DFT results

Within DFT (r2SCAN), the (100) surface of TbPd2Ge2 in I4/mmm (4.2 Å film) is found to have a surface energy of 1.31 J/m2. Within hybrid DFT (HSE06), a neutral N interstitial in La2PtGa in P21/m (32-atom cell, from the pure elements) (remark: doubtful: it includes the strain energy of another functional's geometry) is found to have a formation energy of -1.31 eV. The (100) surface of CaRhBi in Pnma (14.6 Å film) was studied in DFT (PBEsol), where its surface energy equals 0.84 J/m2. Within rVV10, HgSe in Pnma is found to have a volume of 28.9 Å³/atom. Measurements on HgSe (F-43m) find a volume of 28.07 Å³/atom (diffraction). Au substituting for Bi (site 2 of 2) in GeBi4Te7 in P-3m1 (1 in 12) was studied in hybrid DFT (HSE06), where its computed widest gap near the Fermi level equals 0.413 eV and its computed gap between filled and empty levels equals 0.350 eV. As measured, undoped GeBi4Te7 (P-3m1) has a band gap of 0.21 eV (electrical resistivity). Within rMS-RPBEl, neutral As(In) in orthorhombic InAl₃AsSb₃ in Amm2, no. 38 (32-atom supercell, referenced to the pure elements) (remark: doubtful: it includes the strain energy of another functional's geometry) is found to have a formation energy of 1.44 eV. A (100) film of Rb₂CdF₂Cl₂ (about 9 Å thick, orientation given in the ordered crystal's axes, with mercury in place of the outermost cadmium) was studied in vdW-DF-cx, where its ionization energy equals 5.40 eV. Within r2SCAN+SOC, neutral v(Ca) (10-fold site) in triclinic SrCa₃Rh in P-1, no. 2 (supercell of 30 atoms) is found to have a density of states within about 0.4 eV of the Fermi level of 0.660 states/eV per atom. the (100) tetragonal Au₃Ag₅ surface in I-4m2, no. 119 (t_film = 10.2 Å) was studied in DFT (PBEsol), where its density of states within about 0.2 eV of the Fermi level equals 0.252 states/eV per atom. Within hybrid DFT (HSE06), the (100) tetragonal CoPtPdNi surface in I-4m2, no. 119 (t_film = 3.8 Å) is found to have a net magnetic moment of 0.96 μB/atom. Within HSEsol, La8P4SeS2 in C2/m is found to have a density of states within about 0.4 eV of the Fermi level of 0.430 states/eV per atom and an energy of mixing from La8P4S3 and La8P4Se3 in the C2/m structure of -0.413 meV/atom. Within MACE-MPA-0 (machine-learned potential), cubic Mn₃FeAu₈Zn₄ in Pm-3m, no. 221 is found to have a volume of 16.2 Å³/atom. Within DFT (LDA), neutral Mg(Au) in tetragonal BaMgAu₂Ga in I-4m2, no. 119 (supercell of 25 atoms) is found to have a density of states within about 0.4 eV of the Fermi level of 0.549 states/eV per atom. Within DFT (LDA), the (001) scheelite-type KTcO₄ surface (t_film = 6.3 Å) is found to have an ionization energy of 7.63 eV. Within rev-vdW-DF2, the (110) surface of LaCN2F in P21/m (9.4 Å film) (remark: doubtful: it includes the strain energy of another functional's geometry) is found to have a surface energy of 0.71 J/m2. Within vdW-DF3-opt1, the (101) tetragonal TaCu surface in P4/nmm, no. 129 (t_film = 10.4 Å) is found to have a density of states within about 0.2 eV of the Fermi level of 0.793 states/eV per atom. Au(Cu) in rhombohedral CuF₃ in R-3c, no. 167 (1/8 substitution) was studied in hybrid DFT (HSE06), where its computed gap between filled and empty levels equals 0.000 eV. The (0001) surface of Au8AgZn6 in R-3 (10.6 Å film) was studied in DFT (LDA), where its density of states within about 0.2 eV of the Fermi level equals 0.286 states/eV per atom. Within hybrid DFT (HSE06), neutral Al(Zn) in tetragonal BaZnGa₂Al in I-4m2, no. 119 (25-atom supercell, referenced to the pure elements) (remark: doubtful: it includes the strain energy of another functional's geometry) is found to have a formation energy of -0.21 eV. the (111) δ-Cr surface (t_film = 5.5 Å) was studied in DFT (PBEsol), where its computed band gap equals 0.00 eV. In the lab, bulk Cr (phase not stated) shows a band gap of 0 eV (metallic, no gap). the (100) tetragonal CsK₂AsO₄ surface in I-42m, no. 121 (t_film = 12.7 Å) was studied in HSE03 (remark: doubtful: it includes the strain energy of another functional's geometry), where its surface energy equals 0.30 J/m2. Cu(Pt) in tetragonal ZrPtIn₅ in P4/mmm, no. 123 (1/4 substitution) was studied in hybrid DFT (HSE06), where its density of states within about 0.4 eV of the Fermi level equals 0.386 states/eV per atom. Within HISS, Ca2NiAgC in P4/mmm is found to have a density of states within about 0.4 eV of the Fermi level of 0.302 states/eV per atom, a shear modulus (Hill average) of 39.17 GPa, a Young's modulus (Hill average) of 98.88 GPa, an elastic constant C11 of 127.8 GPa, an elastic constant C12 of 21.29 GPa and an elastic constant C13 of 20.39 GPa. Within rev-vdW-DF2, Bi(S) (next to 2 Sc and 1 Ta) in monoclinic ScTaS₄ in P2/m, no. 10 (1/16 substitution) is found to have a density of states within about 0.4 eV of the Fermi level of 0.315 states/eV per atom. cubic HfZr₃Co₄Ni₄In₄ in P-43m, no. 215 was studied in DFT (PBEsol), where its formation energy equals -0.36 eV/atom. Within DFT (r2SCAN), the (110) tetragonal Ba₃LaAg₄ surface in P4/mmm, no. 123 (t_film = 5.6 Å) is found to have a work function of 2.37 eV. Within DFT (r2SCAN), tetragonal La₃Ni₂O₆ in I4/mmm, no. 139 is found to have a lattice constant a of 3.932 Å and a lattice constant c of 19.54 Å. Experimentally, it has a = 3.969, c = 19.315 Å (298 K, diffraction). The (010) surface of AgTeI in C2/m (10.5 Å film) was studied in PET-OMat-S (machine-learned potential), where its surface energy equals 0.25 J/m2. Neutral v(Mg) (next to 4 Mg and 4 Zn) in cubic Mg₂ScZn in F-43m, no. 216 (32-atom supercell, referenced to the pure elements) was studied in hybrid DFT (HSE06) (remark: doubtful: it includes the strain energy of another functional's geometry), where its formation energy equals 0.85 eV. Within OFR2, a neutral Zn vacancy in SrPd2ZnGa in I-4m2 (25-atom cell) is found to have a density of states within about 0.4 eV of the Fermi level of 0.443 states/eV per atom. the (101) tetragonal Ti₄RuPd surface in P4/mmm, no. 123 (t_film = 5.8 Å) was studied in MVS, where its computed band gap equals 0.00 eV. the (11-20) rhombohedral ScCrAs₂ surface in R-3m, no. 166 (t_film = 3.8 Å) was studied in DFT (PBEsol), where its density of states within about 0.2 eV of the Fermi level equals 0.702 states/eV per atom, its spin polarisation near the Fermi level equals 80.27 % and its largest spin moment on one atom equals 2.661 μB.